{"formula": "vacancy-ordered double perovskite cesium tellurium bromide", "xc": "PBEsol", "remark": "without LO-TO splitting", "highest zone-center phonon [cm-1]": 197}
{"formula": "ordered Zr0.75Ti0.25O2", "sg": "C222, #21", "xc": "GLLB-SC", "electron effective mass [m_e]": 1.19}
{"formula": "ordered Ga0.75In0.25N", "sg": "Cm, #8", "xc": "WC", "electron effective mass [m_e]": 0.12}
{"formula": "Hf2SeSF4", "sg": "P4/mmm", "xc": "LDA", "remark": "doubtful: it includes the strain energy of another functional's geometry", "formation energy [eV/atom]": -2.87}
{"formula": "In2BP2As", "sg": "P3m1, #156", "xc": "HSE03", "calculated band gap [eV]": 0.00}
{"formula": "ordered WS1.5Se0.5", "sg": "P3m1, #156", "xc": "HSE06@PBE", "calculated band gap [eV]": 1.40}
{"formula": "ScSe", "sg": "P-3m1", "expt.": "ScSe (Fm-3m): volume 20.09 Å³/atom (diffraction)", "xc": "LDA", "volume [Å³/atom]": 21.1}
{"formula": "ordered NbWSe2.5Te1.5", "sg": "P3m1, #156", "case": "biaxial ε∥ = +1%, (0001) plane", "xc": "rev-vdW-DF2", "lattice constant a [Å]": 3.496, "lattice constant c [Å]": 26.48, "density [g/cm³]": 7.886, "mean distance to the nearest neighbour [Å]": 2.633, "shortest distance from W to its first shell of neighbours [Å]": 2.571, "longest distance from W to its first shell of neighbours [Å]": 2.744}
{"formula": "ordered W0.5Mo0.5Te2", "sg": "P-6m2, #187", "case": "at a pressure of 6 GPa", "xc": "LDA", "electron effective mass [m_e]": 0.36}
{"formula": "ordered LiHgSnSb1.5As0.5", "sg": "Fmm2, #42", "xc": "PBE", "formation energy [eV/atom]": -0.11}
{"formula": "Ni2CoCu3P3", "sg": "Amm2, #38", "case": "biaxial ε∥ = -1.5%, (010) plane", "xc": "PBE+rVV10L", "density of states at the Fermi level [states/eV per atom]": 0.520}
{"formula": "BAl3Sb4", "sg": "P-4m2, #115", "xc": "LDA", "density [g/cm³]": 4.655, "mean distance to the nearest neighbour [Å]": 2.534, "lattice constant a [Å]": 4.144, "lattice constant c [Å]": 12.02, "mean distance from the B site to its 4 nearest neighbours [Å]": 2.399}
{"formula": "R-niobium pentoxide", "expt.": "Nb2O5 (orthorhombic, Pbam): band gap 3.5 eV", "xc": "LDA", "calculated smallest direct gap [eV]": 2.832}
{"formula": "VTiO4", "sg": "Cm, #8", "case": "(010) biaxial strain, ε∥ = +2.4%, ε⊥ = 0", "xc": "PBE", "calculated band gap [eV]": 0.20}
{"formula": "K2AgTlI6", "sg": "Fm-3m", "case": "at 2 GPa", "xc": "PBE", "density of states within about 0.2 eV of the Fermi level [states/eV per atom]": 0.266}
{"formula": "InSe", "case": "sheet, +3% biaxial strain in its plane", "xc": "r2SCAN", "calculated smallest direct gap [eV]": 2.103}